Computed values

According to SCAN+rVV10, NiMg3O4 (Pm-3m) (uniaxial [110] strain of -3%) has a largest spin moment on one atom of 1.553 μB.
According to r²SCAN, AgCNTe (Pnnm) has a volume of 25.8 Å³ per atom.
At the PBEsol level, Hg3MgSeTe3 (R3m) shows a volume of 32.5 Å³ per atom.
According to LDA, In2GaAs2Sb (I-4m2) has a lowest optical phonon at the zone centre (negative if imaginary) of 40.44 cm⁻¹.
According to LDA, Nb5Ti (Cmmm) (under 10 GPa pressure) has a density of states within about 0.2 eV of the Fermi level of 1.514 states/eV per atom.
According to r²SCAN, Cs2KInBr3Cl (Pm) has a mean electron mass of 0.62 electron masses.
At the Stillinger-Weber (force field) level, Zn3STe2 (P3m1) shows a volume of 25.5 Å³ per atom.
At the HSE06+D3(BJ) level, Mg2Ta2IBr7 (Cm) (on the lattice of Mg2V2IBr7) (remark: doubtful) shows a calculated smallest direct gap of 0.589 eV.
At the PET-OMat-S (machine-learned potential) level, L12 Ni3Au shows a volume of 12.6 Å³ per atom.
At the r²SCAN level, NbO (Pm-3m) shows a volume of 12.5 Å³ per atom. Experimentally, it has a volume of 12.44 Å³/atom (diffraction).
At the PBEsol level, ScYP2 (P4/mmm) shows a bulk modulus of 96 GPa.
According to MACE-MPA-0 (machine-learned potential), SnAgCuBeTe4 (I-4) has a shear modulus (Hill average) of 17.47 GPa, a Young's modulus (Hill average) of 46.32 GPa, an elastic constant C11 of 58.96 GPa, an elastic constant C12 of 37.06 GPa, an elastic constant C13 of 37.03 GPa and an elastic constant C33 of 58.38 GPa.
According to EAM (force field), Mo3Ti (P4/mmm) has a volume of 16.0 Å³ per atom.
According to HSE06, Cd4HgSeTe4 (R3m) has a calculated smallest direct gap of 0.774 eV.
At the HSE06 level, BiYO4 (I41/amd) shows a calculated smallest direct gap of 2.546 eV.
At the r2SCAN+rVV10 level, Nb4GePN2 (P-6m2) shows a volume of 13.9 Å³ per atom.
According to r²SCAN, GaGeIO6 (P312) (on the lattice of GaPbIO6) has a mean distance to the nearest neighbour of 1.986 Å and a mean distance from the Ge site to its 6 nearest neighbours of 2.516 Å.
At the GFN1-xTB (tight binding) level, In3PAs2 (Imm2) shows a lowest optical phonon at the zone centre (negative if imaginary) of 26.35 cm⁻¹.
At the DD-RSH-CAM level, Tl2RbKO2 (Cm) shows a calculated band gap of 2.51 eV.
At the r²SCAN level, HgCd2MgS4 (P3m1) (remark: without LO-TO splitting) shows a top optical phonon of 357 cm⁻¹.
At the r²SCAN level, Bi2Ca2Ba3O2 (P-4m2) (cell parameters taken from Sr3Ca2Bi2O2) (remark: without LO-TO splitting) shows a top optical phonon of 388 cm⁻¹.
At the PBEsol level, InCu6Cd (P-6m2) (remark: without LO-TO splitting) shows a top optical phonon of 221 cm⁻¹.
At the LDA level, InAuRa2O4 (P4/mmm) shows a calculated band gap of 1.04 eV.
According to HISS, FeRu3Ga12 (Amm2) (+3.6% biaxial strain in the (001) plane) has a lowest optical phonon at the zone centre (negative if imaginary) of 67.10 cm⁻¹.
According to BLYP+D3(BJ), HgAg2GeSe4 (I-42m) has an energy of formation of -0.11 eV per atom.
At the AM05+SOC level, Sc2GaAl (Fm-3m) shows a density of states within about 0.2 eV of the Fermi level of 0.457 states/eV per atom.
At the r2SCAN-L level, Zn4CdS2Se3 (R3m) shows a hole mass (harmonic mean over directions) of 0.318 m_e.
According to HSE06, CrMoV2 (F-43m) has an energy of formation of 0.20 eV per atom.
According to HSE06+BSE, CsBrF2 (R-3m) has a binding energy of the lowest direct exciton of 3.917 eV and an energy of the lowest bright exciton of 3.294 eV.
According to HSE06, AuCuPd2Sc2 (Amm2) has a density of states within about 0.2 eV of the Fermi level of 0.477 states/eV per atom.
According to HISS, ZnHg3STe3 (R3m) ((11-20) in-plane biaxial strain of +2.4%, no out-of-plane cell relaxation) has a calculated smallest direct gap of 0.664 eV, an energy relative to the unstrained cell of 11.82 meV/atom and a mean in-plane stress, positive in tension of 2.471 GPa.
At the r²SCAN level, Zn2MgPBr3 (Pm) shows a calculated band gap of 2.37 eV.